Simulation summary

Bi1 Sb1 Se2 Te1, two-dimensional (2D) nanosheet; HSE06; calculated band gap: 1.3 eV
Li2H2SO5 (P21); mBJ; calculated band gap: 9.3 eV
ordered ZnSe₀.₅Te₀.₅ (P3m1, trigonal); HSE06@PBE; calculated band gap: 1.2 eV [measured: ZnSe0.5Te0.5 (alloy, F-43m): band gap = 2.3 eV]
Mg1 N2 Si1 (R3m, rhombohedral), (112̄0) surface plane, 4.6 Å film; HSE06@PBE; calculated band gap: 2.5 eV [measured: bulk Mg1 N2 Si1 (wurtzite-type superstructure, orthorhombic, Pna21): band gap = 5.6 eV (powder, X-ray absorption and emission spectroscopy)]
ordered HgSe₀.₅Te₀.₅ (R3m, rhombohedral); HSEsol; calculated band gap: 0.0 eV
Ag1 Al3 (C2/m, monoclinic), (001) surface plane, 14.9 Å film; vdW-DF-cx; calculated band gap: 0.0 eV
As1 Mg1 Na1 (P4/nmm, tetragonal), (101) surface plane, 11.2 Å film; HSE06@PBE; calculated band gap: 1.1 eV
S4 Sn1 Zr1 (Imma, orthorhombic); PBE; calculated band gap: 0.4 eV
Cd1 Cs1 N2 Y1 (P4̄m2, tetragonal); PBEsol; calculated band gap: 0.2 eV
zinc-blende CdS (F-43m); HSE06@PBE; calculated band gap: 2.0 eV [measured: band gap = 2.42 eV (sphalerite, 298 K)]
SnP (I4mm), (110) surface, 8.1 Å film; LDA; calculated band gap: 0.0 eV
C1 Si1 (R3m, rhombohedral); LDA; calculated band gap: 0.4 eV [measured: C1 Si1 (4H, P63mc): band gap = 3.26 eV (300 K)]
tungstenite (WS₂) (P6₃/mmc, hexagonal), two-dimensional (2D) nanosheet, 1 layer; rev-vdW-DF2; calculated band gap: 1.9 eV [measured: WS2 (monolayer, P63/mmc): optical gap = 2.0 eV (monolayer, film, photoluminescence)]
beta-GaS (P63/mmc), sheet, 4 layers; revPBE+D3; calculated band gap: 1.8 eV [measured: GaS (hexagonal layered, P63/mmc): optical gap = 3.02 eV (few layers, film, 2 layers, UV-visible absorption spectroscopy)]
InGaAl2O6 (R3); HSE06@PBE; calculated band gap: 4.8 eV
Br1 I1 Pb1 (R3m, rhombohedral), two-dimensional (2D) nanosheet, 1 layer; LDA (VWN); calculated band gap: 2.6 eV
Cs2 Hg1 O2 (I4/mmm, tetragonal), (110) surface plane, 12.8 Å film; HSE06@PBE; calculated band gap: 3.5 eV
Zn3SSe2 (P3m1), (11-20) surface, 6.0 Å film; HSE06@PBE; calculated band gap: 3.1 eV
ordered Mg₀.₅Zn₀.₅Te (Cm, monoclinic); PBEsol; calculated band gap: 1.3 eV
As2 In3 P1 (I4̄m2, tetragonal), (100) surface plane, 6.4 Å film; HSE06; calculated band gap: 1.1 eV [measured: bulk As2 In3 P1 (alloy, F-43m): band gap = 0.7 eV (0 K, transmission edge and photoluminescence)]
ordered Mg₀.₅Zn₀.₅O (P4/mmm, tetragonal), (110) surface plane, 8.6 Å film; PBE; calculated band gap: 1.2 eV [measured: Mg0.5Zn0.5O (alloy): band gap = 4.5 eV (film, metastable solid solution)]
Mo3InSe3 (P63/m); HSE06; calculated band gap: 0.0 eV [measured: band gap = 0 eV (a metal, no gap)]
Al1 Ga2 N3 (P3m1, trigonal), (112̄0) surface plane, 6.3 Å film; PBEsol; calculated band gap: 1.9 eV [measured: Al1 Ga2 N3 (alloy, P63mc): band gap = 4.09 eV (film, photoluminescence peak)]
cubic diamond (C); GW (G₀W₀@PBE); calculated band gap: 5.5 eV [measured: band gap = 5.47 eV (diamond II)]
ordered Cd₀.₇₅Zn₀.₂₅S₀.₅Se₀.₅ (Cm, monoclinic), (010) surface plane, 10.3 Å film; HSE06; calculated band gap: 2.7 eV
wurtzite CdO; LDA; calculated band gap: 0.0 eV [measured: CdO (phase not stated): band gap = 0.84 eV (low-temperature data where available)]
Bi1 Ge1 Sc1 Te4 (R3m, rhombohedral), two-dimensional (2D) nanosheet, 1 layer; rev-vdW-DF2; calculated band gap: 0.9 eV
chalcopyrite CuGaSe2 (I-42d), (110) surface, 8.0 Å film; HSE06; calculated band gap: 2.0 eV [measured: bulk CuGaSe2 (chalcopyrite, I-42d): band gap = 1.67 eV]
zinc-blende InN; HSE06; calculated band gap: 0.5 eV [measured: band gap = 0.61 eV (zincblende, direct)]
Al1 W2 (Fmmm, orthorhombic), (001) surface plane, 19.6 Å film; BLYP; calculated band gap: 0.0 eV
wurtzite AlN (P6₃mc, hexagonal), (101̄0) surface plane, 10.8 Å film; HSE06+D3(BJ)-ATM; calculated band gap: 3.9 eV [measured: bulk AlN (P63mc): band gap = 6.1 eV (direct)]
Hf1 N4 Si2 (R3m, rhombohedral); B3LYP; calculated band gap: 4.1 eV